Simulation summary

Li₃Sc₃TiS₈ (R3̄m) / r²SCAN / non-SOC r2SCAN band gap 1.21 eV
Ra₃HgNb₂O₉ (P3̄m1) / r²SCAN / non-SOC r2SCAN band gap 3.26 eV
PbBiBS₄ (P2₁) / r²SCAN / non-SOC r2SCAN band gap 2.20 eV
C₈H₁₂Br₂O₄ (P2₁/c) / r²SCAN / non-SOC r2SCAN band gap 4.50 eV
CsMg3ZnAs3 (Pmm2) / r²SCAN / non-SOC r2SCAN band gap 1.47 eV
BaAuH₂ (P2₁/c) / r²SCAN / non-SOC r2SCAN band gap 1.33 eV
K2NaNbO4 (I-4) / r²SCAN / non-SOC r2SCAN band gap 4.73 eV
layered double perovskite Cs₄CdSb₂Cl₁₂ / r²SCAN / non-SOC r2SCAN band gap 2.73 eV
Ba4InSbO8 (Cmmm) / r²SCAN / non-SOC r2SCAN band gap 3.36 eV
RaSiO₃ (P2₁2₁2₁) / r²SCAN / non-SOC r2SCAN band gap 4.78 eV
Na₂MgSi (P6₃/mmc) / r²SCAN / non-SOC r2SCAN band gap 0.22 eV
TiOF₂ (P4/mmm) / r²SCAN / non-SOC r2SCAN band gap 2.58 eV [experimental value: TiOF2 (cubic, Pm-3m): band gap 2.97 eV (powder, UV-Vis diffuse reflectance)]